First-principles data

In the lab, CaC2 (P-1) shows a volume of 16.32 Å³/atom (diffraction).
Task: estimate the LDA result for CaC2 (I4/mmm).
Answer: mean atomic volume 15 Å^3/atom

As measured, W (Im-3m) has a volume of 15.85 Å³/atom (298 K, diffraction).
Q: What does vdW-DF2 give for W (Im-3m)?
A: The mean atomic volume is 17 Å^3/atom.

Experimentally, RbF (Fm-3m) has a volume of 22.43 Å³/atom (diffraction).
Task: estimate the optB88-vdW result for B1 rubidium fluoride.
Answer: mean atomic volume 22 Å^3/atom

Q: What does optB88-vdW give for LiSrAl₃N₄ (strontium lithium aluminum nitride) (P1̄, no. 2)?
A: The mean atomic volume is 12 Å^3/atom.

Task: estimate the OFR2 result for B2 AlIr.
Answer: mean atomic volume 13 Å^3/atom

In experiments on CeTe3 (Ama2), the volume is 31.13 Å³/atom (diffraction).
Task: estimate the HSE06+D3 result for CeTe3 (Cmcm).
Answer: mean atomic volume 29 Å^3/atom

Experiment gives UO (Fm-3m) a volume of 14.89 Å³/atom (diffraction).
Task: estimate the AM05 result for UO (uranium(II) oxide) (Fm3̄m, no. 225).
Answer: mean atomic volume 14 Å^3/atom

Task: estimate the vdW-DF-cx result for InCl3 (C2/m).
Answer: mean atomic volume 27 Å^3/atom

As measured, Hf (P63/mmc) has a volume of 22.38 Å³/atom (diffraction).
Q: What does vdW-DF3-opt2 give for hcp hafnium metal (P6₃/mmc, no. 194)?
A: The mean atomic volume is 22 Å^3/atom.

Experiment gives CeSi (Pnma) a volume of 24.42 Å³/atom (diffraction).
Task: estimate the r²SCAN+D4 result for CeSi (Pnma).
Answer: mean atomic volume 24 Å^3/atom

Q: What does LAK give for EuPd₂Si₂ (I4/mmm, no. 139)?
A: The mean atomic volume is 18 Å^3/atom.

When CuBr (F-43m) is measured, the volume is 23.03 Å³/atom (diffraction).
Q: What does optB88-vdW give for γ-copper monobromide (F4̄3m, no. 216)?
A: The mean atomic volume is 23 Å^3/atom.

Q: What does r²SCAN0 give for CsCl-type AlPd?
A: The mean atomic volume is 14 Å^3/atom.

When AgCd2GaS4 (Pmn21) is measured, the volume is 23.30 Å³/atom (293 K, diffraction).
Task: estimate the PBE result for wurtz-stannite AgCd₂GaS₄.
Answer: mean atomic volume 24 Å^3/atom

Measurements on Ni3S2 (R32) find a volume of 13.50 Å³/atom (diffraction).
Q: What does PBE+U give for Ni₃S₂ (trinickel disulphide) (R32, no. 155)?
A: The mean atomic volume is 16 Å^3/atom.

Task: estimate the PBE+D3 result for L12 FePd₃.
Answer: mean atomic volume 14 Å^3/atom

Experimentally, As2Te3 (C2/m) has a volume of 28.25 Å³/atom (diffraction).
Q: What does revTPSS give for α-diarsenic tritelluride (C2/m, no. 12)?
A: The mean atomic volume is 29 Å^3/atom.

In experiments on Ba2GaTe5Y (Cmc21), the volume is 34.73 Å³/atom (153 K, diffraction).
Task: estimate the vdW-DF3-opt2 result for Ba₂GaTe₅Y (Cmc2₁, no. 36).
Answer: mean atomic volume 35 Å^3/atom

When NdVO4 (I41/amd) is measured, the volume is 14.39 Å³/atom (diffraction).
Q: What does LDA give for NdVO4 (I41/amd)?
A: The mean atomic volume is 14 Å^3/atom.

As measured, K2Zn(CN)4 (Fd-3m) has a volume of 22.41 Å³/atom (diffraction).
Task: estimate the BLYP result for K2Zn(CN)4 (Fd-3m).
Answer: mean atomic volume 24 Å^3/atom

Task: estimate the revPBE result for Li₂Mo₂O₁₁Se₂ (Pmn2₁, no. 31).
Answer: mean atomic volume 15 Å^3/atom

As measured, Be3Al2Si6O18 (P6/mcc) has a volume of 11.64 Å³/atom (diffraction).
Task: estimate the optB88-vdW result for beryl (Be₃Al₂Si₆O₁₈).
Answer: mean atomic volume 12 Å^3/atom

In experiments on KBr (Fm-3m), the volume is 35.69 Å³/atom (diffraction).
Q: What does r²SCAN+rVV10 give for rock-salt KBr (Fm-3m)?
A: The mean atomic volume is 35 Å^3/atom.

Task: estimate the HSEsol result for L12 Au₃Pd (Pm3̄m, no. 221).
Answer: mean atomic volume 16 Å^3/atom